DFT results

crystal & symmetry & case & method & remark & result & observed \\
\hline
Pd2Ge & P31m & Mn substituting for Ge (site 1 of 2), 1 in 9 & DFT (r2SCAN) & - & unit cell dimension a 6.829 Å; cell length c 3.355 Å; average distance from the impurity site to the 9 nearest atoms 2.608 Å; relative change in volume per atom 0.172 % & - \\
MnBi2GeS6 & R3 & - & DFT (r2SCAN) & not the ground state & unit cell dimension a 6.702 Å; cell length c 17.54 Å & - \\
Mn3Se4Te2 & P3m1 & - & rVV10 & - & unit cell dimension a 3.673 Å; cell length c 17.68 Å & - \\
CoO2 & - & Ru(Co) in a sheet, 1 of 12 replaced & DFT (r2SCAN) & - & unit cell dimension a 2.808 Å; thickness between the outermost atoms 1.905 Å; average distance from the impurity site to the 6 nearest atoms 1.950 Å; ΔA_atom/A_atom 2.313 % & - \\
B2 AlPd & - & Cd(Al), 1 of 16 replaced & DFT (r2SCAN) & - & unit cell dimension a 3.065 Å; average distance from the impurity site to the 8 nearest atoms 2.760 Å; relative change in volume per atom 1.301 % & - \\
anosovite-type Ta3N5 & - & - & DFT (r2SCAN) & - & unit cell dimension a 3.872 Å; lattice constant b 10.26 Å; cell length c 10.30 Å & a = 3.893, b = 10.264, c = 10.264 Å (diffraction, on the paper's own axes) \\
ThSi2-type YSi2 & I41/amd & Ag substituting for Y, 10% Ag & DFT (r2SCAN) & - & unit cell dimension a 3.961 Å; cell length c 14.65 Å; average distance from the impurity site to the 12 nearest atoms 3.055 Å; relative change in volume per atom -0.129 % & - \\
VMoSe2Te2 & P3m1 & Sb(Mo), 1 of 4 replaced & r2SCAN+rVV10 & - & unit cell dimension a 3.543 Å; cell length c 13.33 Å; average distance from the impurity site to the 6 nearest atoms 2.835 Å; relative change in volume per atom 4.313 % & - \\
In2ZnGeO6 & R3 & Mg(In) (site 1 of 2), 1 of 8 replaced & DFT (r2SCAN) & - & unit cell dimension a 5.245 Å; cell length c 13.92 Å; average distance from the impurity site to the 6 nearest atoms 2.107 Å; relative change in volume per atom -1.174 % & - \\
CoZrSi & Pnma & - & DFT (r2SCAN) & - & unit cell dimension a 6.455 Å; lattice constant b 3.846 Å; cell length c 7.071 Å; ρ 6.745 g/cm^3; average nearest-neighbor distance ⟨dNN⟩ 2.454 Å; mean separation ⟨d⟩ between cobalt and its 4 closest neighbors 2.368 Å & - \\
Ba2OFAt & C2/m & La(Ba) (5-fold site), 1 of 12 replaced & DFT (r2SCAN) & - & unit cell dimension a 14.27 Å; lattice constant b 4.406 Å; cell length c 10.77 Å; average distance from the impurity site to the 5 nearest atoms 2.434 Å; relative change in volume per atom -0.776 % & - \\
HgB2SnO6 & R-3 & - & DFT (r2SCAN) & - & unit cell dimension a 4.909 Å; cell length c 15.96 Å; ρ 6.534 g/cm^3; average nearest-neighbor distance ⟨dNN⟩ 1.548 Å; mean separation ⟨d⟩ between boron and its 3 closest neighbors 1.378 Å & - \\